Formula  Symmetry  System  Method  Remark  Result  measured
(110)-oriented ZnO surface  F$\bar{4}$3m  8.1 Å film  DFT-LDA  -  ionization potential 6.27 eV  ZnO (P63mc): ionisation energy 7.82 eV (photothreshold)
(010)-oriented ordered Sn$_{0.5}$Ge$_{0.5}$Te surface  Cm  8.6 Å film  r2SCAN meta-GGA  doubtful: it includes the strain energy of another functional's geometry  surface energy 0.20 J m-2  -
AgCuAl  Imm2  -  optB86b-vdW  -  calculated band-gap energy 0.00 eV  -
(10$\bar{1}$0)-oriented HfN surface  P6$_3$/mmc  13.6 Å film  r2SCAN meta-GGA  doubtful: it includes the strain energy of another functional's geometry  surface energy 2.29 J m-2  -
ordered InTe$_{0.5}$Se$_{0.5}$  P1  selenium-site sulfur (site 3 of 4), 1 in 8  PBE+D3(BJ)  -  lattice parameter a 4.287 angstrom; b 6.416 angstrom; unit-cell edge length c 17.48 angstrom; mean dopant-site bond length (CN = 3) 2.636 angstrom; change in average atomic volume -0.597 %  -
L12 Cu$_3$Pt  -  -  RPBE  doubtful: it includes the strain energy of another functional's geometry  formation enthalpy -0.14 eV per atom  formation enthalpy -43.19 kJ/mol (powder, direct synthesis calorimetry)
(11$\bar{2}$0)-oriented AgCrS$_2$ surface  R3m  6.9 Å film  DFT (PBEsol)  -  surface energy 0.73 J m-2  -
Co4Pt2Ni  C2/m  (100) surface, 4.2 Å film  optB88-vdW  -  work function Φ 4.89 eV  -
InAlS3  R3c  (11-20) surface, 6.4 Å film  DFT (PBE)  -  ionization potential 6.14 eV  -
CoCu3  Cmcm  -  r2SCAN meta-GGA  -  density of states N(E) averaged over approximately E$_F$ ± 0.4 eV 0.574 states/eV per atom; spin polarization around the Fermi energy -50.44 %; largest single-site spin moment (m$_{max}$) 1.872 μ_B  -
Cu$_2$HgBr$_4$  I$\bar{4}$2m  mercury-site bismuth, 1 in 5  MACE-MPA-0 (machine-learned potential)  -  substitution energy E$_{sub}$ 0.22 eV  -
BiSbI6  R3  -  MACE-MPA-0+D3(BJ) (machine-learned potential)  -  V/N 40.8 Å3/atom  -
AuNi$_3$Sn$_4$  P2/m  -  DFT (PBEsol)  -  density of states N(E) averaged over approximately E$_F$ ± 0.4 eV 0.474 states/eV per atom  -
ordered Ge$_{0.5}$Si$_{2.5}$N$_4$  Pm  neutral nitrogen vacancy (site 8 of 8), 28-atom cell  DFT-LDA  -  avg. 1NN radial relaxation around the defect (+ outward, − inward) -0.090 angstrom; maximum host-atom displacement 0.191 angstrom  -
ordered Ge$_{1.5}$Sn$_{0.5}$SiN$_4$  P1  -  DFT (PBE)  -  V/N 11.6 Å3/atom  -
Bi2O2Se  I4/mmm  (101) surface, 7.4 Å film  DFT (PBEsol)  -  EA 3.07 eV  -
ordered Sr$_{0.75}$Ca$_{0.25}$Si$_2$  R32  neutral native silicon interstitial, 24-atom cell  DFT (PBE)  -  calculated energy of the lowest unoccupied state relative to the highest occupied state 0.000 eV  -
ordered In$_{0.75}$Ga$_{0.25}$P$_{0.5}$As$_{0.5}$  P1  indium-site lead (site 2 of 3), 1 in 12  RPBE  doubtful: it includes the strain energy of another functional's geometry  substitution energy E$_{sub}$ 1.15 eV  -
ScN  -  thin (001)-oriented layer, about 11 Å thick, with Al for the outermost Sc  DFT (PBE)  -  EA 5.02 eV  -
ordered Al$_{1.5}$Ga$_{0.5}$O$_3$  R3  aluminum-site zinc (site 2 of 3), 1 in 12  DFT (PBE)  -  substitution energy E$_{sub}$ 6.02 eV  -
NiGe  -  thin (001)-oriented layer, about 9 Å thick  DFT (PBEsol)  -  work function Φ 4.55 eV  -
ordered Si$_{0.5}$Ge$_{2.5}$N$_4$  Pm  neutral germanium vacancy (site 2 of 5), 28-atom cell  DFT (PBE)  -  total magnetization of the cell 4 μ_B  -
(11$\bar{2}$0)-oriented ordered Ga$_{0.5}$Al$_{0.5}$As surface  P3m1  4.0 Å film  WC  -  ionization potential 5.52 eV  -
GeSiO4  Cc  (010) surface, 4.4 Å film  DFT (PBEsol)  -  ionization potential 8.33 eV  -